Calculated properties

[PBE] orthorhombic Ir2NiCuAl4 in Cmmm, uniaxial [010] strain of +2.4%: calculated energy gap = 0.00 eV
[PBE] trigonal Ga2AlPAs2 in P3m1: calculated energy gap = 0.77 eV
[RPBE+U] rhombohedral ordered Hf0.5Ti0.5O2 in R-3m: calculated energy gap = 2.17 eV; vs lab value: Hf0.5Ti0.5O2 (orthorhombic, Pbcn): optical gap = 3.42 eV (film, annealed, indirect allowed transition, XPS Hf:Ti 0.38:0.62, optical absorption)
[PBEsol] monoclinic MoCrSb4 in P2/m, -1.5% equibiaxial strain in (001), other strain components zero: calculated energy gap = 0.00 eV
[PBE0] monoclinic SnSSe in Cc, +1.6% axial strain along [010] at fixed cross-section: calculated energy gap = 3.23 eV; vs lab value: SnSSe (alloy, P-3m1): band gap = 1.59 eV (nanostructure, diffuse reflectance)
[HSEsol] trigonal MgCd3Zn2O6 in P3m1: calculated energy gap = 0.81 eV
[LDA] plumbous iodide, 2D sheet: calculated energy gap = 2.36 eV
[rev-vdW-DF2] monoclinic HfSnTe3S in Pm, under +3% shear between [010] and [100]: calculated energy gap = 0.00 eV